Computed values

Sc4IrCuAuIn (P2/m) by GGA-PBEsol -> volume per atom 18.3 Å³/atom
Rh₂NiInB (No. 123) by TM -> volume per atom 13.0 Å³/atom
Ti₂MoWGe₄Si₄ (No. 21) by vdW-DF3-opt2 -> volume per atom 14.6 Å³/atom
Zr₈N₈Te₃Se (No. 44) by GGA-PBEsol -> volume per atom 16.0 Å³/atom
WC-type MoN by GGA-PBEsol -> volume per atom 9.9 Å³/atom; vs experiment: MoN (P63mc): volume 10.01 Å³/atom (diffraction)
Ca₆HfS₈ (No. 225) by PET-OMAD-S (machine-learned potential) -> volume per atom 23.3 Å³/atom
Au5Ga2Sn2 (P-1) by optPBE-vdW -> volume per atom 21.3 Å³/atom
Ba₂AgHg₃Ga₆ (No. 187) by PET-MAD-S 1.6 (machine-learned potential) -> volume per atom 23.8 Å³/atom
Ta₃Mo₅ (No. 229) by r²SCAN -> volume per atom 16.4 Å³/atom
CdZn₂Se₃ (No. 157) by r²SCAN -> volume per atom 24.7 Å³/atom
SnCoGe (No. 216) by MACE-MPA-0 (machine-learned potential) -> volume per atom 17.5 Å³/atom
WFe3Si2 (P4/mmm) by r²SCAN -> volume per atom 11.1 Å³/atom
IrAl3 (P63/mmc) by r2SCAN-L -> volume per atom 15.3 Å³/atom
Zn₄STe₃ (No. 8) by SevenNet-l3i5 (machine-learned potential) -> volume per atom 27.3 Å³/atom
Cd₅ZnTe₆ (No. 157) by HSE -> volume per atom 34.2 Å³/atom
CaPdAuGa₂ (No. 129) by r²SCAN -> volume per atom 19.4 Å³/atom
PtPd₆Cd (No. 123) by MACE-MPA-0 (machine-learned potential) -> volume per atom 15.9 Å³/atom
Ti4Si5Ge3 (Cm) by SG4 -> volume per atom 14.5 Å³/atom
CaB₂SnO₆ (No. 148) by HISS -> volume per atom 10.9 Å³/atom; vs experiment: volume 10.96 Å³/atom (diffraction)
V₃CoNi₂Si₃ (No. 156) by MACE-MPA-0 (machine-learned potential) -> volume per atom 13.8 Å³/atom
GaTaO₄ (No. 12) by GGA-PBEsol -> volume per atom 12.5 Å³/atom
Sr₂Sc₂Bi₂S (No. 139) by GGA-PBEsol -> volume per atom 28.5 Å³/atom
Nb₁₂SeS₃ (No. 202) by r²SCAN -> volume per atom 16.4 Å³/atom
Pd5Au (Cmmm) by GGA-PBEsol -> volume per atom 14.9 Å³/atom